Calculated properties

DFT (PBE) gives V2RhB2 (Pnnm) a V/N of 10 Å³ per atom.
DFT (PBEsol) predicts that hcp cobalt (P63/mmc) has a V/N of 10 Å³ per atom. When it is measured, the volume is 11.08 Å³/atom (diffraction).
PET-OMat-S+D3(BJ) (machine-learned potential) gives GeTiO4 (Pmn21) a V/N of 10 Å³ per atom.
PET-OMAD-S (machine-learned potential) predicts that Sc6FeSb2 (P-62m) (-1% biaxial strain in the (0001) plane) has a V/N of 21 Å³ per atom. When unstrained Sc6FeSb2 (P-62m) is measured, the volume is 21.81 Å³/atom (diffraction).
DFT (PBEsol) gives W2GeSi3 (Pm) (-1.5% uniaxial strain along [001]) a V/N of 14 Å³ per atom.
PBE+D3 predicts that indium monosulfide (R3m) has a V/N of 26 Å³ per atom. Experiment gives InS (Pnnm) a volume of 23.29 Å³/atom (diffraction).
PET-MAD-S 1.6 (machine-learned potential) gives potassium iodide (Fm-3m) a V/N of 44 Å³ per atom. When it is measured, the volume is 44.09 Å³/atom (diffraction).
MACE-MPA-0 (machine-learned potential) gives ordered Zn0.5Cd0.5O (P4/mmm) ((100) plane strained biaxially by +1.2%) a V/N of 12 Å³ per atom.
MACE-MPA-0 (machine-learned potential) gives SnC2O6 (C222) (2.5 GPa) a V/N of 11 Å³ per atom.
SevenNet-l3i5 (machine-learned potential) predicts that Ni9Sn2Sb (I4/mmm) (-1.5% [100] uniaxial strain) has a V/N of 13 Å³ per atom.
PBE+D3(BJ) gives ordered Hf0.75Zr0.25S2 (C2/m) a V/N of 22 Å³ per atom.
DFT (PBEsol) gives GeSi6C7 (R3m) a V/N of 11 Å³ per atom.
DFT (PBEsol) predicts that InGaNAs (Pm) has a V/N of 19 Å³ per atom.
DFT (PBEsol) gives CuNiTe2 (R-3m) a V/N of 19 Å³ per atom.
DFT-LDA predicts that LiInCo4Se8 (F-43m) has a V/N of 19 Å³ per atom.
r2SCAN meta-GGA predicts that Sn4GeS3Te2 (R3m) has a V/N of 27 Å³ per atom.